crystal & symmetry & system & method & volume [Å³ per atom] & experiment \\
\hline
Ba$_{2}$C$_{4}$N$_{2}$Sr & P2$_{1}$/c & - & DFT-r2SCAN & 19 & - \\
MgGa2WO4Se2 & P3m1 & - & r2SCAN+rVV10 & 14 & - \\
LiO$_{3}$Sc$_{2}$ & Cmmm & - & DFT-r2SCAN & 10 & - \\
CdHg$_{6}$ & R$\bar{3}$ & - & DFT-r2SCAN & 26 & - \\
Cs$_{3}$InO$_{8}$V$_{2}$ & P$\bar{3}$m1 & - & DFT-r2SCAN & 18 & - \\
Li3MgGe5 & Amm2 & - & DFT-r2SCAN & 17 & - \\
Be$_{5}$PoTe$_{4}$ & R3m & - & r2SCAN+rVV10 & 23 & - \\
BeHN & P$\bar{3}$m1 & - & r2SCAN+rVV10 & 7 & - \\
AcLa$_{7}$O$_{8}$Se$_{2}$Te$_{2}$ & Amm2 & - & r2SCAN+rVV10 & 22 & - \\
CsHgGaS3 & C2/c & - & r2SCAN+rVV10 & 27 & - \\
Ba$_{4}$Bi$_{2}$O$_{12}$SbY & P4/mmm & - & DFT-r2SCAN & 16 & - \\
I$_{2}$Mg & Ibam & - & DFT-HSE06 & 53 & I2Mg (P-3m1): volume = 34.18 Å³/atom (150 K, diffraction) \\
Cs$_{2}$KSb & F$\bar{4}$3m & - & r2SCAN+rVV10 & 43 & - \\
PdSeSn & Pca2$_{1}$ & - & vdW-DF3-opt2 & 21 & - \\
Cs$_{2}$IInSe$_{2}$ & I$\bar{4}$m2 & - & r2SCAN+rVV10 & 37 & - \\
B$_{4}$SeZr$_{3}$ & P$\bar{6}$m2 & - & DFT-PBEsol & 12 & - \\
CuIrLiRhSn$_{2}$Zr$_{2}$ & R3m & - & r2SCAN+rVV10 & 17 & - \\
H$_{6}$Na$_{2}$Pd & Fm$\bar{3}$m & - & HSEsol & 11 & - \\
Hg$_{4}$K & I4/mmm & non-spin-polarized & DFT-r2SCAN & 31 & - \\
InSbTe3 & R3m & - & DFT-r2SCAN & 37 & - \\
S$_{6}$Sc$_{3}$Y$_{2}$ & C2/m & - & r2SCAN+rVV10 & 20 & - \\
GdZr2Ni2RuSb3 & P3m1 & - & DFT-r2SCAN & 21 & - \\
Li$_{3}$NiS$_{8}$ & R$\bar{3}$ & - & DFT-r2SCAN & 17 & - \\
KTe$_{2}$ & Immm & - & r2SCAN+rVV10 & 37 & - \\